DFT results

Ga₂HgBa₂O₆ (space group #166) / HSE06@PBE / calculated band gap: 2.14 eV
Sn₂CaMg₂S₅ (space group #139) / vdW-DF-cx / calculated band gap: 0.00 eV
InAlN2 (space group P3m1) / DFT (PBE) / calculated smallest direct gap: 0.979 eV [measured: Al0.5In0.5N (alloy, wurtzite, P63mc): optical gap = 2.56 eV (film, sputtered on sapphire, degenerate n-type 10^20-10^21 cm-3, Burstein-Moss shifted)]
ZnK₄CSe (space group #160) / DFT (PBE) / volume: 32.1 Å³/atom
SbVS₄ (space group #187), (10-10)-layered antiferromagnetic order / vdW-DF-cx / calculated band gap: 0.00 eV
ordered W₀.₅Mo₀.₅Te₀.₅Se₁.₅ (space group #1), +1% [001] uniaxial strain / rVV10 (remark: doubtful: it relaxed to a cell whose proportions differ from the given one's by over 8%) / electron effective mass: 0.62 m_e
ZnNi₂Fe (space group #47) / optB88-vdW / volume: 11.5 Å³/atom
ordered In₀.₂Ga₀.₆Al₀.₂N (space group #8) / DFT (PBEsol) / calculated band gap: 1.19 eV
distorted inverse spinel VCuLiO₄, biaxial ε_∥ = -3%, (010) plane / DFT (PBEsol) (remark: doubtful) / strain normal to the (010) plane: 2.294 %
ordered Mg₀.₅Zn₀.₅O (space group #115), biaxial ε_∥ = -1.2%, (001) plane / GW (G0W0@PBE) / calculated band gap: 3.61 eV [measured: Mg0.5Zn0.5O (alloy, P63mc): band gap = 4.5 eV (film)]
W3Mn3Pt2 (space group P-6m2), +3% biaxial strain in the (11-20) plane / DFT (PBEsol) / density of states within about 0.2 eV of the Fermi level: 0.981 states/eV per atom / energy relative to the unstrained cell: 35.32 meV/atom / mean in-plane stress, positive in tension: 13.54 GPa
Nb₂Cr₂C₃Si (space group #156), biaxial ε_∥ = -0.5%, (0001) plane / PET-OMat-S (machine-learned potential) / energy relative to the unstrained cell: 0.553 meV/atom / mean in-plane stress, positive in tension: -1.572 GPa
orthorhombic CaCl₂ (space group #58) / vdW-DF-C09 / volume: 26.7 Å³/atom [measured: volume = 28.09 Å³/atom (diffraction)]
AlVO₃ (space group #148) / DFT (r2SCAN) (remark: doubtful: it includes the strain energy of another functional's geometry) / energy relative to the R32 structure: -19.85 meV/atom
PtZrSi (space group #93), +1% strain along [100], no Poisson relaxation / DFT (PBEsol) / density of states within about 0.4 eV of the Fermi level: 0.691 states/eV per atom / energy relative to the unstrained cell: 0.919 meV/atom / uniaxial stress, positive in tension: 1.856 GPa
ZrMgLi₂O₄ (space group #119) / DFT (r2SCAN) / volume: 9.9 Å³/atom
TiCrCN (space group #8), +2.4% [010] uniaxial strain / PET-OMat-S (machine-learned potential) / energy relative to the unstrained cell: 5.050 meV/atom / uniaxial stress, positive in tension: 7.578 GPa
HfWSiPd (space group Pmmm) / DFT (PBE) / longest distance from W to its first shell of neighbours: 3.043 Å
Mg2GeSiN4 (space group Pc), -0.75% uniaxial strain along [001] / DFT (PBE) / volume: 11.4 Å³/atom
BaCa2Ti3O9 (space group Cmmm) / DFT (PBE) / electron effective mass: 0.58 m_e
cubic perovskite SnMgO₃ / DFT (PBE) / density: 4.840 g/cm³ / mean distance to the nearest neighbour: 2.183 Å / lattice constant a: 4.032 Å / mean distance from the Mg site to its 12 nearest neighbours: 2.851 Å
NiCrAg₂O₄ (space group #15) / DFT (r2SCAN) / magnetic moment: 0.50 μB/atom
ordered GeS₀.₄Se₀.₆ (space group #166) / PET-OMat-S (machine-learned potential) / shear modulus (Hill average): 33.83 GPa / Young's modulus (Hill average): 84.59 GPa / elastic constant C11: 101.2 GPa / elastic constant C12: 29.10 GPa / elastic constant C13: 41.78 GPa / elastic constant C33: 81.00 GPa
Cu₂Mg (space group #227), at p = 15 GPa / DFT (PBE) / density of states within about 0.2 eV of the Fermi level: 0.408 states/eV per atom
ordered Mg₀.₅Cd₀.₅S (space group #156), +4.5% [11-20] uniaxial strain / DFT (PBE) / lattice constant a: 4.101 Å / lattice constant c: 6.584 Å / density: 3.372 g/cm³ / mean distance to the nearest neighbour: 2.495 Å / shortest distance from S to its first shell of neighbours: 2.474 Å / longest distance from S to its first shell of neighbours: 2.567 Å
ordered Ga₀.₅Al₀.₅Sb (space group #12), biaxial ε_∥ = +1%, (001) plane / DFT (r2SCAN) / lattice constant a: 6.644 Å / lattice constant b: 5.059 Å / lattice constant c: 6.492 Å / density: 6.009 g/cm³ / mean distance to the nearest neighbour: 2.842 Å / shortest distance from Sb to its first shell of neighbours: 2.820 Å
ordered Ge₀.₅Si₀.₅O₂ (space group #9), biaxial ε_∥ = +1.6%, (001) plane / PBE0@PBE / calculated smallest direct gap: 6.771 eV
Mn3NCl3 (space group Pm-3m) / PW91+U / magnetic moment: 2.14 μB/atom
Si₃C (space group #115), biaxial ε_∥ = +2.4%, (001) plane / r2SCAN+D3(BJ) / calculated band gap: 0.00 eV
NbCr₂TiO₈ (space group #65) / optB88-vdW / magnetic moment: 0.42 μB/atom
hexagonal WSi2 (space group P6222), +0.8% biaxial strain in the (0001) plane / DFT (PBE) / strain normal to the (0001) plane: -0.547 %
CdPb₃Te₄ (space group #74) / DFT (r2SCAN) / formation energy: -0.46 eV/atom